## rhenium molybdenum platinum selenide (ReMo₂PtSe₈) (space group P2/m, monoclinic)
r2SCAN+rVV10 results
density: 7.926 g/cm³
mean distance to the nearest neighbour: 2.529 Å
lattice constant a: 6.208 Å
lattice constant b: 3.435 Å
lattice constant c: 11.84 Å
β of the conventional cell: 91.13 °

## cesium rubidium rhodium antimonide (CsRb₃Rh₂Sb₄) (space group Amm2, orthorhombic)
DFT-r2SCAN results
density: 4.991 g/cm³
mean distance to the nearest neighbour: 3.044 Å
lattice constant a: 6.218 Å
lattice constant b: 7.561 Å
lattice constant c: 15.32 Å
mean distance from the Rh site to its 4 nearest neighbours: 2.638 Å

## barium iron tin oxide (BaFe₂SnO₆) (space group P4/mmm, tetragonal)
DFT-r2SCAN results
density: 6.574 g/cm³
mean distance to the nearest neighbour: 2.087 Å
lattice constant a: 3.893 Å
lattice constant c: 7.730 Å
mean distance from the Fe site to its 6 nearest neighbours: 1.942 Å

## mercury magnesium telluride (Hg₂MgTe₃) (space group P3̄m1, trigonal)
DFT-r2SCAN results
density: 8.012 g/cm³
mean distance to the nearest neighbour: 3.007 Å
lattice constant a: 4.288 Å
lattice constant c: 10.52 Å
mean distance from the Mg site to its 6 nearest neighbours: 2.982 Å

## Sc2Sn2O7 (space group C2/m)
DFT-r2SCAN results
density: 4.579 g/cm³
mean distance to the nearest neighbour: 1.972 Å
lattice constant a: 6.555 Å
lattice constant b: 9.212 Å
lattice constant c: 5.383 Å
β of the conventional cell: 101.4 °

## Pd₂Zn intermetallic (space group Pnma, orthorhombic)
DFT-PBEsol results
density: 10.94 g/cm³
mean distance to the nearest neighbour: 2.564 Å
lattice constant a: 5.306 Å
lattice constant b: 4.121 Å
lattice constant c: 7.723 Å
mean distance from the Zn site to its 12 nearest neighbours: 2.744 Å
lab value: a = 5.35, b = 4.14, c = 7.65 Å (on the paper's own axes)

## MgTaPdAu intermetallic (space group P4mm, tetragonal)
DFT-r2SCAN results
density: 12.74 g/cm³
mean distance to the nearest neighbour: 2.794 Å
lattice constant a: 2.937 Å
lattice constant c: 7.682 Å
mean distance from the Pd site to its 12 nearest neighbours: 2.836 Å

## Ta₅AgIn₄ intermetallic (space group P4/mmm, tetragonal)
DFT-r2SCAN results
density: 12.90 g/cm³
mean distance to the nearest neighbour: 2.919 Å
lattice constant a: 2.919 Å
lattice constant c: 22.24 Å
mean distance from the Ta site to its 12 nearest neighbours: 2.996 Å

## dinickel germanide (Ni₂Ge) (space group P6̄2m, hexagonal)
DFT-r2SCAN results
density: 8.957 g/cm³
mean distance to the nearest neighbour: 2.360 Å
lattice constant a: 6.417 Å
lattice constant c: 2.963 Å
mean distance from the Ni site to its first shell of neighbours: 2.543 Å

## scandium zinc carbide (Sc₃ZnC) (space group Cmcm, orthorhombic)
DFT-r2SCAN results
density: 3.906 g/cm³
mean distance to the nearest neighbour: 2.413 Å
lattice constant a: 3.347 Å
lattice constant b: 12.02 Å
lattice constant c: 8.976 Å
mean distance from the C site to its 6 nearest neighbours: 2.286 Å

## Te4As3PSe2 (space group Cm)
rVV10 results
density: 5.567 g/cm³
mean distance to the nearest neighbour: 2.723 Å
lattice constant a: 19.77 Å
lattice constant b: 4.014 Å
lattice constant c: 6.998 Å
β of the conventional cell: 97.09 °

## cadmium gallium silicide (Cd₈GaSi) (space group P1, triclinic)
DFT-PBEsol results
density: 7.981 g/cm³
mean distance to the nearest neighbour: 2.812 Å
lattice constant a: 5.068 Å
lattice constant b: 6.102 Å
lattice constant c: 7.428 Å
mean distance from the Cd site to its first shell of neighbours: 3.078 Å